ZrVO4 (P2/c)
functional: HSE06 hybrid DFT
strength of the strongest infrared line in HSE06: 1434 km/mol per formula unit
strength per volume of all the infrared lines in HSE06: 137.08 km/mol per Å³
share of the strongest infrared line in the strength of all, in HSE06: 17 %
highest vibration at Γ, without the longitudinal shift, in HSE06: 801 cm⁻¹

Na3HgF7 (Cm)
functional: HSE06 hybrid DFT
strength of the strongest infrared line in HSE06: 215 km/mol per formula unit
strength per volume of all the infrared lines in HSE06: 9.58 km/mol per Å³
share of the strongest infrared line in the strength of all, in HSE06: 14 %
highest vibration at Γ, without the longitudinal shift, in HSE06: 465 cm⁻¹

inverse spinel NiFe2O4 (Imma)
functional: HSE06 hybrid DFT
strength of the strongest infrared line in HSE06: 925 km/mol per formula unit
strength per volume of all the infrared lines in HSE06: 78.54 km/mol per Å³
share of the strongest infrared line in the strength of all, in HSE06: 16 %
highest vibration at Γ, without the longitudinal shift, in HSE06: 716 cm⁻¹
lab value: NiFe2O4 (alloy, Fd-3m): highest zone-centre phonon = 705 cm⁻¹ (295 K, polarized Raman)

Sb4S3 (Pnma, no. 62)
functional: HSE06+D3
remark: relaxed again to an a axis 6% shorter than its try's
strength of the strongest infrared line in HSE06: 355 km/mol per formula unit
strength per volume of all the infrared lines in HSE06: 9.76 km/mol per Å³
share of the strongest infrared line in the strength of all, in HSE06: 19 %
highest vibration at Γ, without the longitudinal shift, in HSE06: 350 cm⁻¹

Ni2Mn3O8 (Pmn2_1, no. 31)
functional: HSE06 hybrid DFT
strength of the strongest infrared line in HSE06: 1434 km/mol per formula unit
strength per volume of all the infrared lines in HSE06: 87.63 km/mol per Å³
share of the strongest infrared line in the strength of all, in HSE06: 13 %
highest vibration at Γ, without the longitudinal shift, in HSE06: 762 cm⁻¹

NiTeO4 (P2_1/c, no. 14)
functional: HSE06 hybrid DFT
strength of the strongest infrared line in HSE06: 616 km/mol per formula unit
strength per volume of all the infrared lines in HSE06: 62.85 km/mol per Å³
share of the strongest infrared line in the strength of all, in HSE06: 15 %
highest vibration at Γ, without the longitudinal shift, in HSE06: 797 cm⁻¹